{"compound": "KO8Se2V", "space_group": "C2/m, monoclinic", "system": "constrained to the KVS2O8 lattice", "method": "HSE06 hybrid DFT", "calculated band gap [eV]": 3.03}
{"compound": "F6MoPb", "space_group": "P312, trigonal", "method": "HSE06 hybrid DFT", "calculated band gap [eV]": 2.02}
{"compound": "Bi2SnZn", "space_group": "Pmmn, orthorhombic", "system": "+2% [001] uniaxial strain", "method": "HSE06 hybrid DFT", "calculated band gap [eV]": 0.00}
{"compound": "CoRuSc4", "space_group": "P4/mmm, tetragonal", "method": "PBEsol+DMFT", "calculated band gap [eV]": 0.00}
{"compound": "CoRh5", "space_group": "P-3m1, trigonal", "system": "+0.5% (0001) biaxial strain", "method": "PBEsol+DMFT", "calculated band gap [eV]": 0.00}
{"compound": "Nb6Au7", "space_group": "R-3m", "system": "on the lattice of Nb6Ni7", "method": "HSE06 hybrid DFT", "calculated band gap [eV]": 0.00}
{"compound": "WSe2", "space_group": "P-6m2", "system": "at 2 GPa", "method": "GW (G0W0@PBEsol)", "calculated band gap [eV]": 1.59, "measured": "WSe2 (P-6m2): optical gap = 1.66 eV (film, 1 layer, 300 K, micro-photoluminescence)"}
{"compound": "SrBi2NbO6", "space_group": "R3", "method": "HSE06 hybrid DFT", "calculated band gap [eV]": 0.00}
{"compound": "KCdInCl6", "space_group": "P312", "method": "DD-r2SCANH", "calculated band gap [eV]": 6.91}
{"compound": "Sn3Y2", "space_group": "Cmcm, orthorhombic", "method": "HSE06 hybrid DFT", "calculated band gap [eV]": 0.00}
{"compound": "RuW2", "space_group": "P-3m1, trigonal", "method": "HSE06 hybrid DFT", "calculated band gap [eV]": 0.00}
{"compound": "C2H6Cl5TaTe", "space_group": "Cmc21", "method": "HSE06+D3", "calculated band gap [eV]": 2.81}
{"compound": "MgNa2Se4Sn", "space_group": "I-4, tetragonal", "method": "HSE06 hybrid DFT", "calculated band gap [eV]": 2.77}
{"compound": "Ni7Pd", "space_group": "P-6m2, hexagonal", "method": "HSE06 hybrid DFT", "remark": "doubtful: the cell isn't fully relaxed", "calculated band gap [eV]": 0.00}
{"compound": "CuNi", "space_group": "Pmma, orthorhombic", "method": "r2SCAN meta-GGA", "calculated band gap [eV]": 0.00}
{"compound": "In2Al4P3Sb3", "space_group": "P3m1", "system": "-2% biaxial strain in the (0001) plane", "method": "HSE06 hybrid DFT", "calculated band gap [eV]": 0.27}
{"compound": "Ag2Pb2Sr", "space_group": "P4/nmm, tetragonal", "method": "HSEsol", "calculated band gap [eV]": 0.00}
{"compound": "B7As3Sb4", "space_group": "R3", "system": "-3.6% biaxial strain in the (0001) plane", "method": "HSE06 hybrid DFT", "calculated band gap [eV]": 1.16}
{"compound": "UAu2", "space_group": "P6/mmm", "method": "HSE06 hybrid DFT", "remark": "not the ground state; doubtful: it relaxed to a cell whose proportions differ from the given one's by over 8%", "calculated band gap [eV]": 0.00}
{"compound": "SrCaO2", "space_group": "R-3m", "system": "+2% biaxial strain in the (0001) plane", "method": "r2SCAN+D3(BJ)", "calculated band gap [eV]": 3.90}
{"compound": "C8H32N4O16P4", "space_group": "I-4, tetragonal", "method": "HSE06+D3(BJ)", "calculated band gap [eV]": 7.42}
{"compound": "Hg3S4Zn", "space_group": "Amm2, orthorhombic", "system": "constrained to the Hg3ZnSe4 lattice", "method": "DFT (PBEsol)", "calculated band gap [eV]": 0.00}
{"compound": "CSi5", "space_group": "C222, orthorhombic", "system": "(010) plane strained biaxially by +4.5%, remaining dimensions unchanged", "method": "HSE06 hybrid DFT", "calculated band gap [eV]": 0.63}
{"compound": "PtS3SeV", "space_group": "P3m1, trigonal", "system": "opposite spins on successive (0001) layers", "method": "r2SCAN+D3(BJ)", "calculated band gap [eV]": 0.00}
{"compound": "N2NaV", "space_group": "Fd-3m, cubic", "method": "HSE06 hybrid DFT", "calculated band gap [eV]": 1.33}
{"compound": "AlGaNb6", "space_group": "Pm-3, cubic", "system": "constrained to the Nb6AlSn lattice", "method": "HSE03", "calculated band gap [eV]": 0.00}
{"compound": "As2Cu3KRb2", "space_group": "R-3m, rhombohedral", "method": "r2SCAN meta-GGA", "calculated band gap [eV]": 1.63}
{"compound": "PdPbS2Te", "space_group": "C2/m", "method": "revM11", "calculated band gap [eV]": 4.66}
{"compound": "BSb2Ti2Zr4", "space_group": "Amm2, orthorhombic", "method": "mBEEF", "calculated band gap [eV]": 0.00}
{"compound": "Ge3SeTe2", "space_group": "P3m1, trigonal", "method": "DSH", "calculated band gap [eV]": 0.62}
{"compound": "FSe2", "space_group": "C2/m, monoclinic", "method": "r2SCAN+D3(BJ)", "calculated band gap [eV]": 0.55}
{"compound": "orthorhombic LaLuO3", "system": "-1.2% (100) biaxial strain", "method": "HSE06@PBE", "remark": "doubtful: a single step from semilocal orbitals may not be sound here", "calculated band gap [eV]": 7.44, "measured": "unstrained LaLuO3 (perovskite, Pnma): optical gap = 5.6 eV"}